Simulation summary

Q: What does DFT-PBEsol give for monoclinic Sc3AsOS2 (space group #12)?
A: The average volume per atom is 19 Å^3/atom.

Task: estimate the EAM (force field) result for orthorhombic AlNi6Fe5 (space group #71) (uniaxially strained by +1.5% along [001]).
Answer: average volume per atom 12 Å^3/atom

Q: What does PET-MAD-S 1.6 (machine-learned potential) give for hexagonal stannous telluride (SnTe) (space group #194)?
A: The average volume per atom is 33 Å^3/atom.
Measurements on SnTe (Fm-3m) find a volume of 31.11 Å³/atom (diffraction).

Task: estimate the DFT (r2SCAN) result for monoclinic Ag4Pt7 (space group #12).
Answer: average volume per atom 16 Å^3/atom

Q: What does SCAN give for rutile WO2 (space group P42/mnm)?
A: The average volume per atom is 11 Å^3/atom.
In the lab, WO2 (P21/c) shows a volume of 11.09 Å³/atom (diffraction).

Task: estimate the PET-OMAD-S+D3(BJ) (machine-learned potential) result for Se (space group P21) (remark: doubtful).
Answer: average volume per atom 24 Å^3/atom
Experiment gives Se (P21/c) a volume of 29.25 Å³/atom (150 K, diffraction).

Q: What does PET-MAD-S 1.6 (machine-learned potential) give for orthorhombic Cs3PO2S2 (space group #44)?
A: The average volume per atom is 30 Å^3/atom.

Q: What does rev-vdW-DF2 give for A15 Mo3Ge?
A: The average volume per atom is 15 Å^3/atom.

Q: What does DFT-PBEsol give for rhombohedral YMg2AsO6 (space group #146) (R3-type order, 100% pairs of dissimilar atoms)?
A: The average volume per atom is 11 Å^3/atom.

Q: What does DFT-PBEsol give for tetragonal Co4Ir (space group #87)?
A: The average volume per atom is 11 Å^3/atom.

Q: What does r²SCAN+rVV10 give for rhombohedral Zr3S5Se (space group #146)?
A: The average volume per atom is 23 Å^3/atom.

Task: estimate the hybrid DFT (HSE06) result for hexagonal PbZnMg (space group #194).
Answer: average volume per atom 23 Å^3/atom